Computed values

When SrHN (Pnma) is calculated with SCAN+rVV10, the average volume per atom is 13.7 Å³ per atom.

When ZnSiN2 (R3m) is calculated with DFT (r2SCAN), the average volume per atom is 10.5 Å³ per atom.

We ran rev-vdW-DF2 on ZrSnTe4 (P2/m) and found that its average volume per atom is 32.9 Å³ per atom.

When Ta2ZrC3 (Immm) is calculated with DFT (r2SCAN), the average volume per atom is 11.7 Å³ per atom.

When ordered Rb0.5K0.5Ba0.5Sr0.5I3 (R3) is calculated with DFT (LDA) (remark: doubtful: it relaxed to a cell whose proportions differ from the given one's by over 8%), the average volume per atom is 43.6 Å³ per atom.

When ZrS2 (R-3m) is calculated with MACE-MPA-0+D3(BJ) (machine-learned potential), the average volume per atom is 22.4 Å³ per atom.

When ZrAg4Te3S (Cm) is calculated with DFT (r2SCAN), the average volume per atom is 28.6 Å³ per atom.

We ran hybrid DFT (HSE06) on indium mononitride (F-43m) (-1.5% (110) biaxial strain) and found that its average volume per atom is 15.2 Å³ per atom. In the lab, unstrained InN (P63mc) shows a volume of 15.39 Å³/atom (diffraction).